Compound  Symmetry  System  Theory  Result  expt.
NaAlSi  P4/nmm  -  DFT-r2SCAN  volume per atom 20.6 Å³/atom  volume 21.03 Å³/atom (diffraction)
fluorite-type LuH2  -  -  DFT (LDA)  volume per atom 9.9 Å³/atom  volume 10.62 Å³/atom (diffraction)
trigonal ScAlN2 (scandium aluminum nitride)  P3m1  -  TPSS  calculated electronic band gap 3.33 eV  -
cubic BaF2  Fm-3m  uniaxial strain ∥ [001]: -2.4%  vdW-DF  volume per atom 20.2 Å³/atom  unstrained BaF2 (Fm-3m): volume 19.86 Å³/atom (diffraction)
SnSiO4  I41/amd  -  DFT-PBEsol  reciprocal of the direction-averaged inverse hole effective mass 2.423 m_0; G_VRH 90.26 GPa; Young's modulus (Voigt–Reuss–Hill average) 236.3 GPa; elastic stiffness constant C11 367.9 GPa; elastic stiffness constant C12 66.67 GPa  -
tetragonal Ga2AlAs3 (gallium aluminum arsenide)  I-4m2  -  PET-OMAD-S (machine-learned potential)  isotropic average of the lattice thermal conductivity tensor at 300 K 26.57 W/m·K; lattice contribution to the thermal conductivity normal to the c axis at 300 K 28.59 W/m·K; mean κ_lat of the monoisotopic crystal at T = 300 K 26.90 W/m·K  -
cubic V-Cr compound VCr  Pm-3m  -  SCAN  volume per atom 12.0 Å³/atom  -
cubic CsNa3Cl4 (cesium sodium chloride)  Pm-3m  -  DFT (LDA)  Debye temperature (elastic) 224.2 K  -
hexagonal Y-Pt compound YPt5  P6/mmm  -  DFT-PBEsol  density ρ 16.62 g/cm^3; mean nearest-neighbour (NN) spacing 2.720 Å; unit cell dimension a 5.277 Å; length of lattice vector c 4.410 Å; mean distance between the yttrium site and the 18 closest atoms 3.308 Å  -
antifluorite Li2O  -  -  DFT-PBEsol  compression modulus 83 GPa  bulk modulus 90 GPa (anti-fluorite)
tetragonal LaCu2Si2 (lanthanum copper silicide)  I4/mmm  -  PBE+SOC  calculated electronic band gap 0.00 eV  band gap 0 eV (ThCr2Si2 type, a metal, no gap)
pyrite-type AuSb2  -  -  DFT (LDA)  volume per atom 24.8 Å³/atom  volume 24.60 Å³/atom (diffraction)